Computed values

With HSE06 hybrid DFT, we obtain for La₂ScIr₄Ga₃ (space group C222, #21) a D(E) averaged from about 0.4 eV below to about 0.4 eV above E_F of 0.423 states/eV per atom.

With r²SCAN+D3(BJ), we obtain for Ta₄Se₉S₃ (space group Pm, #6) a mean atomic volume of 20.8 Å³ per atom.

With r2SCAN meta-GGA, we obtain for the neutral oxygen vacancy (4-fold site) in YWO₄ (space group Cmmm, #65) (24 atoms per supercell) a D(E) averaged from about 0.4 eV below to about 0.4 eV above E_F of 0.124 states/eV per atom.

With r²SCAN+D4+SOC, we obtain for a substitutional aluminum impurity at the boron site in LaBS₃ (space group C2/m, #12) (substitution level 1/8) an energy of substitution of -1.42 eV.

Calculations on the (110) facet of V₂MoMn (space group F-43m, #216) (8.3 Å thick film) with N12 (remark: doubtful: it includes the strain energy of another functional's geometry) yield a surface energy γ of 3.09 J/m².

With SOGGA11, we obtain for a substitutional antimony impurity at the zirconium site (site 1 of 4) in Zr₅Te₆ (space group P-3m1, #164) (substitution level 1/15) a D(E) averaged from about 0.4 eV below to about 0.4 eV above E_F of 0.672 states/eV per atom.

Calculations on CaMgAuIn (space group Cmc2₁, #36) with DFT (PBEsol) yield a theoretical electronic band gap of 0.00 eV.

Calculations on YScN2 (space group Pmmm) with r2SCAN meta-GGA yield a formation enthalpy of -2.06 eV atom⁻¹.

Calculations on the (010) surface of La4N2O3 (space group C2/m) (5.5 Å film) with r2SCAN meta-GGA yield an electron affinity of 1.72 eV.

With r2SCAN meta-GGA, we obtain for the neutral cobalt vacancy in a sheet of CoTeMoO₆ (36 atoms per supercell) (remark: not the ground state) a vertical height h between the lowest and highest atoms of 7.546 Å, an average displacement of first-nearest-neighbor atoms away from the defect site of 0.138 Å and a maximum host-atom displacement Δr_max of 0.290 Å.

With rev-vdW-DF2, we obtain for V₃W₄C₂N₅ (space group P3m1, #156) a D(E) averaged from about 0.4 eV below to about 0.4 eV above E_F of 0.315 states/eV per atom.

Calculations on a sheet of orthorhombic Sb2Se3 (space group Pnma) (2 layers) with DFT-LDA yield a cleavage energy of 0.37 J/m².

With r²SCAN+rVV10, we obtain for the (110) facet of NiAlGe (space group F-43m, #216) (7.9 Å thick film) a work function of 4.90 eV.

With r2SCAN meta-GGA, we obtain for IrNi₂AgO₆ (space group R3, #146) (remark: doubtful) a lattice constant a of 5.136 Å and a lattice parameter c of 13.94 Å.

Calculations on the (010) facet of TiCoSi (space group P2₁/m, #11) (3.6 Å thick film) with PET-OMat-S (machine-learned potential) yield a surface energy γ of 2.24 J/m².

With PET-OMAD-S (machine-learned potential), we obtain for HfRuSi (space group Pnma, #62) a G_VRH of 88.01 GPa, a Hill-averaged Young's modulus of 228.2 GPa, a Poisson's ratio (Hill) of 0.296, a polycrystalline P-wave velocity of 5.255 km s⁻¹, a transverse acoustic velocity v_T in polycrystalline form of 2.827 km s⁻¹ and a θ_D from elastic constants of 377.2 K.

With HSE06 hybrid DFT, we obtain for a neutral rubidium-on-lanthanum antisite defect in Rb₂LaBiSe₄ (space group P2/m, #10) (32 atoms per supercell) (remark: doubtful) a net spin magnetization integrated over the cell of 2 μ_B.

Calculations on Ti substituting for Ta in AlB2-type TaB2 (space group P6/mmm) (1 in 8) with MACE-MPA-0 (machine-learned potential) yield an energy of substitution of -1.54 eV.

Calculations on TiVN₂ (space group P4/mmm, #123) with RPA@PBEsol (remark: doubtful: it includes the strain energy of another functional's geometry) yield a formation energy referenced to the Fm-3m phases of TiN and VN of -2.176 meV per atom.

Calculations on InCrS₃ (space group Cmc2₁, #36) with HSE06 hybrid DFT (remark: doubtful: it includes the strain energy of another functional's geometry) yield a formation enthalpy of -0.80 eV atom⁻¹.

With r2SCAN meta-GGA, we obtain for Ti₆Fe₄AlIn (space group I4/mmm, #139) a theoretical electronic band gap of 0.00 eV.

With DFT (PBEsol), we obtain for the (11-20) facet of KCdBiCl₆ (space group P312, #149) (3.5 Å thick film) an E_vac − E_VBM of 6.99 eV.

With vdW-DF3-opt1, we obtain for Pb₂SeTe (space group P4/mmm, #123) a theoretical width of the largest electronic gap close to E_F of 0.340 eV and a theoretical highest occupied to lowest unoccupied eigenvalue gap of 0.340 eV. Experiment gives PbSe0.5Te0.5 (alloy, Fm-3m) a band gap of 0.3 eV (300 K, optical gap).

Calculations on a substitutional chromium impurity at the tin site in tetragonal rutile SnO₂ (substitution level 1/8) with DFT-LDA yield a net spin magnetization integrated over the cell of 2 μ_B and a largest single-site spin moment (m_max) of 1.947 μ_B.

With SOGGA11, we obtain for a neutral H interstitial in BaMnPF (space group P4/nmm) (32-atom cell, from the pure elements) (remark: doubtful: it includes the strain energy of another functional's geometry) an E_form of 0.66 eV.

With DFT (PBEsol), we obtain for the (100) facet of ScFeSi (space group P4/nmm, #129) (7.8 Å thick film) a D(E) averaged from about 0.2 eV below to about 0.2 eV above E_F of 0.968 states/eV per atom, a DOS spin polarization near E_F of -11.76 % and a largest single-site spin moment (m_max) of 0.950 μ_B.

Calculations on CsCuBr₃ (space group I4/mmm, #139) with PET-OMat-S (machine-learned potential) yield a mean atomic volume of 33.1 Å³ per atom. When CsCuBr3 (C2221) is measured, the volume is 30.98 Å³/atom (diffraction).

With DFT (PBEsol), we obtain for a neutral O vacancy in KBa2O6I (space group R-3) (30-atom cell, from the pure elements) an E_form of 2.43 eV.

Calculations on the (100) facet of Li₂SrSnSe₄ (space group I-42m, #121) (7.0 Å thick film) with HSE06 hybrid DFT yield an average nearest-neighbor distance of 2.594 Å, a slab thickness between the outermost nuclei of 6.588 Å and a minimum nearest-neighbour distance of 2.493 Å.

With r2SCAN meta-GGA, we obtain for NiRe₂O₈ (space group P-3m1, #164) a largest single-site spin moment (m_max) of 1.708 μ_B.

Calculations on a neutral manganese-on-silicon antisite defect in YMn₄Si₂ (space group Cmmm, #65) (28 atoms per supercell) with DFT (PBEsol) yield a D(E) averaged from about 0.4 eV below to about 0.4 eV above E_F of 0.782 states/eV per atom.

Calculations on As substituting for N in Ti4BN2 (space group Cmcm) (1 in 12) with r2SCAN meta-GGA yield a lattice constant a of 3.087 Å, a b lattice parameter of 9.986 Å, a lattice parameter c of 10.35 Å, an average of the 6 shortest interatomic distances from the doping site of 2.348 Å and a lattice volume change on a per-atom basis of 3.819 %.